1. Ba1 Mo1 Se3 (space group #194), at p = 3 GPa: hybrid DFT (HSE06) largest spin moment on one atom 1.507 μB
2. Hf1 Ni7 (space group #187): PBEsol+DMFT largest lasting moment of a d shell in the paramagnet 0.285 μB, largest instantaneous moment of a d shell 1.049 μB, mass enhancement of the quasiparticles 1.826
3. Al2 Au2 S3 Te1 (space group #5): MGGAC theoretical band gap 2.3 eV
4. Fe1 Ge2 Mg6 (space group #189), -3% isotropic strain within the (11-20) plane: HSE03 theoretical band gap 0.0 eV
5. Ca2 O8 Sn1 Ti2 (space group #12): MACE-MPA-0+D3(BJ) (machine-learned potential) lowest optical phonon at the zone centre (negative if imaginary) 42.82 cm⁻¹
6. Al3 Ga5 Se5 Te3 (space group #156), at p = 0.5 GPa: evGW0@r²SCAN theoretical smallest direct gap 1.790 eV
7. Cu₂BiMnSe₄ (space group I-42m), on the lattice of Cu2InMnSe4: DFT (LDA) density of states within about 0.2 eV of the Fermi level 0.371 states/eV per atom, spin polarisation near the Fermi level 83.07 %, largest spin moment on one atom 3.674 μB
8. RbCrS2O8 (space group P-3): mBJ magnetic moment 0.2 μB per atom; vs experimental value: saturation moment per atom = 0.25 μB (powder, 1.8 K, magnetisation against field)
9. Co3 Ni4 Pd1 (space group #12), at p = 2.5 GPa: DFT-PBEsol magnetic moment 1.0 μB per atom
10. Hf3PtSe7Te (space group P3m1): TM (remark: doubtful: it includes the strain energy of another functional's geometry) formation energy -1.1 eV per atom
11. O8 Sr3 V2 (space group #12), constrained to the Ca<sub>3</sub>V<sub>2</sub>O<sub>8</sub> lattice: DFT-PBEsol electron effective mass 1.88 electron masses
12. Al3 Ta1 (space group #225): hybrid DFT (HSE06) formation energy 0.3 eV per atom; vs experimental value: Al3 Ta1 (I4/mmm): formation enthalpy = -95.3 kJ/mol, or -0.247 eV/atom (298 K, Knudsen effusion mass spectrometry)
13. CoNiAs (space group Pnma): hybrid DFT (HSE06) (remark: doubtful: it includes the strain energy of another functional's geometry) formation energy -0.1 eV per atom
14. Mo4Au3O12 (space group Im-3), -2% biaxial strain in the (001) plane: DFT (r2SCAN) volume 12 Å³ per atom
15. C<sub>14</sub>H<sub>10</sub>P<sub>2</sub> (space group #14): DFT (LDA) (remark: doubtful: it includes the strain energy of another functional's geometry) formation energy 0.1 eV per atom
16. BaAlAsPO8 (space group P3m1), +1.8% shear strain between [1-100] and [0001]: DFT (r2SCAN) density of states within about 0.4 eV of the Fermi level 0.527 states/eV per atom, energy relative to the unstrained cell 0.442 meV/atom, shear stress 0.575 GPa